When Zn5S3Te2 (space group C2, No. 5) is calculated with r2SCAN+SOC, the calculated energy gap is 1.9 eV.
We ran PBEsol+SOC on NaBaBi (space group F-43m, No. 216) and found that its calculated smallest valence-to-conduction band gap at the same k-point is 0.702 eV.
We ran SG4 on Rb2Cd2H4ClF (space group I4/mmm) and found that its mean atomic volume is 18 Å³ per atom.
We ran HSE06 hybrid DFT on La2Ni3Ge (space group P-6m2) (+0.5% biaxial strain in the (0001) plane) and found that its calculated energy gap is 0.0 eV.
When MgSe (Fm-3m) is measured, a = 5.45 Å (rock-salt, 298 K) and the density is 4.21 g/cm³ (rock salt). When rock salt magnesium selenide is calculated with r2SCAN meta-GGA, the unit-cell parameter a is 5.464 Å, the mass per unit volume is 4.205 g/cm³, the avg. NN distance rNN is 2.732 Å, the minimum first-shell coordination distance d_min of Se is 2.732 Å and the maximum first-shell bond length around selenium is 2.732 Å.
When Ac4Se3SBr4 (space group I-42m, No. 121) is calculated with GGA-PBEsol, the Hill-averaged shear modulus GH is 14.54 GPa, the isotropic Young's modulus in the Voigt–Reuss–Hill (VRH) scheme is 39.53 GPa, the highest Gamma-point phonon wavenumber of the calculated cell is 227.8 cm^-1, the energy relative to the composition-weighted average of AcSBr and AcSeBr in their P4/nmm forms is 3.750 meV/atom, the ν (Hill average) is 0.359 and the longitudinal sound velocity vl (polycrystalline) is 3.217 km/s.
We ran vdW-DF3-opt2 on HfSnO4 (space group I-4m2, No. 119) ((110) in-plane biaxial strain of +0.8%) and found that its mean atomic volume is 14 Å³ per atom.
In the lab, unstrained NbN (Fm-3m) shows a band gap of 0 eV (a metal, no gap). We ran HSE06 hybrid DFT on anti-NiAs-type niobium mononitride ((11-20) in-plane biaxial strain of -0.5%) and found that its calculated energy gap is 0.0 eV.
We ran EAM (force field) on W4CuAl3 (space group P3m1) and found that its mean atomic volume is 17 Å³ per atom.
When KTaP2 (space group I-42d) is calculated with WC, the harmonic mean of the directional hole effective masses is 0.590 mₑ.
When RbCdYBr5Cl (space group P1, No. 1) is calculated with r2SCAN meta-GGA, the lowest optical-branch frequency at the BZ center (negative for an imaginary mode) is 32.94 cm^-1, the mean electronic dielectric constant ε∞ is 2.870 and the directionally averaged long-wavelength refractive index is 1.694.
We ran r2SCAN meta-GGA on Al2PAs (space group Pmc21) (at 4 GPa) and found that its mean atomic volume is 21 Å³ per atom.
We ran DFT-LDA on BaSrTa2N2O4 (space group I4mm) (remark: doubtful: it includes the strain energy of another functional's geometry) and found that its formation energy is -2.7 eV per atom.
When ZnHg3Te4 (space group Amm2) is calculated with r2SCAN meta-GGA (remark: doubtful: the gap is so narrow that the bands may be crossed or inverted), the calculated energy gap is 0.0 eV.
We ran PET-OMat-S (machine-learned potential) on TaNb2CN2 (space group Cm, No. 8) and found that its Hill-averaged shear modulus GH is 194.6 GPa, its isotropic Young's modulus in the Voigt–Reuss–Hill (VRH) scheme is 480.9 GPa, its ν (Hill average) is 0.236, its longitudinal sound velocity vl (polycrystalline) is 7.497 km/s, its transverse sound velocity vt of the polycrystalline aggregate is 4.409 km/s and its elastic Debye temperature θD is 649.3 K.
When ZrVAs2 (space group P63mc) (on the lattice of ZrTiAs2) is calculated with PBEsol+SOC, the near-Fermi-level density of states (DOS, window half-width ≈ 0.2 eV) is 0.951 states/eV per atom, the largest atomic spin magnetic moment is 1.469 Bohr magnetons and the largest orbital moment magnitude on any atom is 0.059 Bohr magnetons.